trigonal Mg₄S₂SeTe (P3m1, No. 156) by DFT (PBEsol) -> elastic Debye temperature 250.2 K
AlB2-type niobium diboride by optB88-vdW -> elastic Debye temperature 836.0 K [experimental value: Debye temperature = 846 K (polycrystal, calorimetric, low-temperature specific heat)]
orthorhombic Hf₄IrZn₃ (Pmmm, No. 47) by DFT (r2SCAN) -> elastic Debye temperature 247.0 K
orthorhombic W₂Ru₅Pt (Amm2, No. 38) by DFT (PBEsol) -> elastic Debye temperature 483.4 K
tetragonal ordered Hg₀.₂₅Zn₀.₇₅Se (P4̄m2, No. 115) by DFT (PBEsol) -> elastic Debye temperature 228.9 K
Ba2Ir2Al7Ga (P2/m) by DFT (PBEsol) -> elastic Debye temperature 305.1 K
triclinic Li₇Al (P1̄, No. 2) by DFT (PBEsol) -> elastic Debye temperature 438.1 K
cubic Ba₂CrNbO₆ (Fm3̄m, No. 225) by DFT (PBEsol) (remark: not the ground state) -> elastic Debye temperature 564.7 K
trigonal Mg₃Cd₃S₄Se₂ (P3m1, No. 156) by DFT (PBEsol) -> elastic Debye temperature 235.4 K
tetragonal LiPtPd₂ (P4/mmm, No. 123) by DFT (PBEsol) -> elastic Debye temperature 318.7 K
tetragonal Pb₂ZrO₂Se₂ (I4/mmm, No. 139) by DFT (r2SCAN) -> elastic Debye temperature 297.2 K
tetragonal Ti₂SiGeO₈ (I4̄m2, No. 119) by DFT (PBEsol) -> elastic Debye temperature 698.9 K
monoclinic ordered Sn₀.₅Ge₀.₅ (P2₁, No. 4) by PET-OMAD-S (machine-learned potential) -> elastic Debye temperature 221.3 K
trigonal GaAl₃SbAs₃ (P3m1, No. 156) by DFT (r2SCAN) -> elastic Debye temperature 352.4 K
orthorhombic CaLaPd₂Si₄ (Amm2, No. 38) by DFT (PBEsol) -> elastic Debye temperature 361.4 K
kotulskite (palladium monotelluride) (P6₃/mmc, No. 194) by DFT (PBEsol) -> elastic Debye temperature 195.9 K [experimental value: Debye temperature = 213 K (NiAs-type hexagonal, single crystal, calorimetric, low-temperature specific heat)]
monoclinic Mo₂GaC (C2/m, No. 12) by MACE-MPA-0 (machine-learned potential) -> elastic Debye temperature 369.7 K
PbGeSeO6 (P312) by DFT (PBEsol) -> elastic Debye temperature 412.6 K
orthorhombic HfZr₂Ru₄Ge₂Si₂ (Immm, No. 71) by DFT (PBEsol) -> elastic Debye temperature 403.0 K
monoclinic Pt₂NiCu₃ (C2/m, No. 12) by DFT (PBEsol) -> elastic Debye temperature 344.5 K
orthorhombic Y₃Cu₄Ge₄ (Immm, No. 71) by DFT (PBEsol) -> elastic Debye temperature 414.9 K
tetragonal Mg₄MnSe₄Te (I4̄, No. 82) by DFT (PBEsol) -> elastic Debye temperature 215.7 K
orthorhombic BaCa₂Al (Cmcm, No. 63), on the lattice of BaCa2Sn by DFT (r2SCAN) -> elastic Debye temperature 192.7 K
orthorhombic Rb₂PbSb₂ (Ibam, No. 72) by hybrid DFT (HSE06) -> elastic Debye temperature 101.5 K